Calculations on the (100) surface of YTi2Ga2 (I4/mmm) (6.0 Å film) with PBEsol+DMFT yield a theoretical bandgap energy of 0.0 eV.
With hybrid DFT (HSE06), we obtain for the ordered Ba0.5Sr0.25Ca0.25(110) surface (F-43m) (13.3 Å thick film) a theoretical bandgap energy of 0.0 eV.
Calculations on the Zr4RhGa(100) surface (I422) (9.9 Å thick film) with HSE12 yield a theoretical bandgap energy of 0.0 eV.
Calculations on Cd2Zn6SeSTe6 (Cm) with mBJ yield a theoretical bandgap energy of 1.9 eV.
Calculations on the InAl4N2P3(11-20) surface (R3m) (5.5 Å thick film) with hybrid DFT (HSE06) yield a theoretical bandgap energy of 1.5 eV.
Calculations on ordered Hf0.5Zr0.5O2 (I41/a) with hybrid DFT (HSE06) yield a theoretical bandgap energy of 6.0 eV.
With HSE12s, we obtain for a freestanding sheet of ordered W0.5Mo0.5S2 (Cm) (1-layer slab) a theoretical bandgap energy of 2.1 eV. Experiment gives W0.5Mo0.5S2 (alloy, P63/mmc) a band gap of 2.2 eV (1 layer, 300 K, scanning tunnelling spectroscopy).
Calculations on MgGa2GeO6 (C2/c) with HSEsol yield a theoretical bandgap energy of 4.0 eV.
Calculations on the (11-20) surface of Mg2CdZnTe4 (R3m) (11.2 Å film) with hybrid DFT (HSE06) yield a theoretical bandgap energy of 2.7 eV.
With hybrid DFT (HSE06), we obtain for the CsF2(001) surface (I4/mmm) (17.8 Å thick film) a theoretical bandgap energy of 0.0 eV.
Calculations on the (100) surface of Ga3Al2N2P3 (I-4m2) (5.4 Å film) with HSE12s (remark: doubtful: the cells may differ in a second way, such as a distortion that only some of them made, so their differences needn't come from the stated change) yield a theoretical bandgap energy of 0.3 eV.
Calculations on AuCu2Ag (P4/mmm) with hybrid DFT (HSE06) yield a theoretical bandgap energy of 0.0 eV.
With DFT-PBEsol, we obtain for BaLuCuS3 (Cmcm) a theoretical bandgap energy of 1.0 eV.
Calculations on the TiAl(010) surface (Pmma) (9.7 Å thick film) with hybrid DFT (HSE06) yield a theoretical bandgap energy of 0.0 eV. Experiment gives bulk TiAl (phase not stated) a band gap of 0 eV (metallic, no gap).
With DFT-PBEsol, we obtain for a (10-10) film of Zr6CO2 (about 15 Å thick (on the ordered crystal's own axes), with N for the outermost O) a theoretical bandgap energy of 0.0 eV.
With DFT (r2SCAN), we obtain for the Fe3Ni4Ga(100) surface (I4/mmm) (8.8 Å thick film) a theoretical bandgap energy of 0.0 eV.